Computed values

Zr₄GaSi, (101) film, thickness ≈ 8 Å, indices referred to the ordered cell, Sn substituted for the outermost Ga by optPBE-vdW → work function Φ 3.70 eV
Pd6Au2Ag [C2/m], neutral Au vacancy, 36-atom cell, from the pure elements by PBEsol → formation energy E_f 1.76 eV
TaNiGa(101̄0) [P6̄2m], film thickness 5.4 Å by HSE06 → work function Φ 4.24 eV
Ca₂Cu₃Ga₂ [C2/m] by r2SCAN+SOC → electronic DOS in a window of about ±0.4 eV centered on the Fermi energy 0.426 states/eV per atom
Ti₃NbAl₂N₂ [P3m1] by PBEsol → electronic DOS in a window of about ±0.4 eV centered on the Fermi energy 0.432 states/eV per atom
HfZrPd₄In₂ [P6̄m2] by PBEsol → bulk elastic modulus 155 GPa
RuNi₂Cu₂Al₅, (110) film, thickness ≈ 8 Å, indices referred to the ordered cell, Ti substituted for the outermost Al by HSE12s → calculated energy gap 0.00 eV
YLuO₃(0001) [R3̄], film thickness 9.9 Å by HSE06 → mean nearest-neighbor separation 2.152 Å, slab thickness between the outermost nuclei 8.510 Å, minimum nearest-neighbour distance 2.057 Å
Zn5SSe3Te [R3m] by MACE-MPA-0 (machine-learned potential) (remark: without LO-TO splitting) → highest optical phonon frequency at Γ 291 cm⁻¹
RbCaCO₃F [P6̄m2] by HSE06 → cell length a 5.170 Å, c-axis lattice parameter 4.593 Å, mass per unit volume 3.195 g/cm3, mean nearest-neighbor separation 1.795 Å, minimum nearest-neighbour distance 1.279 Å
Ge₂SiC [R3m], S_C, 14.3% S doping by AM05 → electronic DOS in a window of about ±0.4 eV centered on the Fermi energy 0.191 states/eV per atom
GaAlAs₂(112̄0) [P3̄m1], film thickness 7.5 Å by r2SCAN+rVV10+SOC (remark: doubtful: it includes the strain energy of another functional's geometry) → E_surf 0.48 J m-2
beta-InSe by r2SCAN+rVV10+SOC → calculated largest eigenvalue gap in the neighborhood of the Fermi level 0.811 eV, calculated ε(lowest unoccupied) − ε(highest occupied) 0.811 eV [lab value: band gap 1.34 eV (single crystal, 17 K, optical absorption edge)]
LaLu₂AlO₆ [Pmn2₁] by SevenNet-0 (machine-learned potential) → E_form -3.30 eV/atom
La₂Pd₄AgSi₃ [P4̄m2], Sb_Si (4-fold site), 1 of 12 replaced by PBEsol → electronic DOS in a window of about ±0.4 eV centered on the Fermi energy 0.569 states/eV per atom
W₂C₃ [Imm2] by N12 → calculated energy gap 0.00 eV